Computed values

Within DD-RSH-CAM, Ta substituting for Ge (Ta_Ge) in spinel nickel germanate (1-in-4 replacement) (remark: doubtful: the moment doesn't fit the electron count, so bands are partly filled on this k-mesh) is found to have a calculated widest gap near the Fermi level of 4.227 eV, a calculated gap between filled and empty levels of 0.000 eV, a net spin moment of the cell of 15.5 μB and a largest spin moment on one atom of 1.809 μB.

Lu substituting for Nb (Lu_Nb) in monoclinic indium niobate (Lu doping level: 12.5%) was studied in DD-r²SCANH (remark: doubtful), where its calculated widest gap near the Fermi level equals 2.770 eV.

Ti substituting for In (Ti_In) in ordered In₀.₂₅Al₀.₇₅P in R3m (1-in-4 replacement) was studied in DFT-HSE06, where its calculated widest gap near the Fermi level equals 1.248 eV, its calculated gap between filled and empty levels equals 0.000 eV, its net spin moment of the cell equals 1 μB and its largest spin moment on one atom equals 0.789 μB.

The neutral O vacancy (V_O) in La₂MgGeO₆ in R-3 (calculated in a cell of 30 atoms) was studied in DFT-HSE06, where its calculated widest gap near the Fermi level equals 3.043 eV and its calculated gap between filled and empty levels equals 3.043 eV.

IrCuK₂H₆ in P-3m1 was studied in DD-PBE0, where its calculated widest gap near the Fermi level equals 4.184 eV and its calculated gap between filled and empty levels equals 4.184 eV.

Within DFT-r2SCAN, the neutral F vacancy (V_F) in GaBaNaF₆ in P312 (calculated in a cell of 27 atoms) is found to have a calculated widest gap near the Fermi level of 4.275 eV and a calculated gap between filled and empty levels of 1.306 eV.

Within DFT-HSE06, Sb substituting for Zn (Sb_Zn) in Ti₃Zn₂O₈ in C2/m (1-in-4 replacement) (remark: doubtful: two programs disagree under PBEsol) is found to have a calculated widest gap near the Fermi level of 1.322 eV, a net spin moment of the cell of 1 μB and a largest spin moment on one atom of 0.359 μB.

S substituting for O (S_O) (3-fold site) in ZnMoO₄ (zinc molybdate) in P2/c (1-in-32 replacement) was studied in DSH+SOC, where its calculated widest gap near the Fermi level equals 2.966 eV and its calculated gap between filled and empty levels equals 2.966 eV. When undoped ZnMoO4 (wolframite, P2/c) is measured, the band gap is 3.22 eV.

Zn substituting for Ga (Zn_Ga) (site 4 of 4) in Ga₄HgSb₄Se in R3m (1-in-16 replacement) was studied in DFT-HSE06, where its calculated widest gap near the Fermi level equals 0.384 eV and its calculated gap between filled and empty levels equals 0.000 eV.

BaGe₇P₁₂ in R-3 was studied in optB88-vdW, where its calculated widest gap near the Fermi level equals 1.058 eV and its calculated gap between filled and empty levels equals 1.058 eV. In the lab, it shows a band gap of 1.6 eV (powder, diffuse reflectance).

Pd substituting for Hf (Pd_Hf) in HfGeO₄ (hafnium germanate) in I4₁/a (1-in-8 replacement) was studied in HLE17, where its calculated widest gap near the Fermi level equals 2.912 eV and its calculated gap between filled and empty levels equals 1.043 eV.

Within DFT-HSE06, HfBa₂Se₄ in P2₁/m is found to have a calculated widest gap near the Fermi level of 2.961 eV and a calculated gap between filled and empty levels of 2.961 eV.

Within DFT-HSE06, Hg substituting for Cd in Cu2CdSiS4 in Pmn21 (1 in 4) is found to have a calculated widest gap near the Fermi level of 2.091 eV and a calculated gap between filled and empty levels of 2.091 eV. In experiments on undoped Cu2CdSiS4 (orthorhombic, Pmn21), the band gap is 2.45 eV.

Within DD-RSH-CAM, Ru substituting for Ge (Ru_Ge) in MgAgAs-type PtTiGe (1-in-8 replacement) is found to have a calculated widest gap near the Fermi level of 0.503 eV and a calculated gap between filled and empty levels of 0.503 eV.

Al substituting for Ge (Al_Ge) in ZrBaGeO₅ in C2/c (1-in-4 replacement) was studied in r²SCANh, where its calculated widest gap near the Fermi level equals 3.299 eV, its calculated gap between filled and empty levels equals 1.937 eV, its net spin moment of the cell equals 1 μB and its largest spin moment on one atom equals 0.724 μB.

BiAt in C2/m was studied in DFT (LDA), where its calculated widest gap near the Fermi level equals 0.260 eV and its calculated gap between filled and empty levels equals 0.260 eV.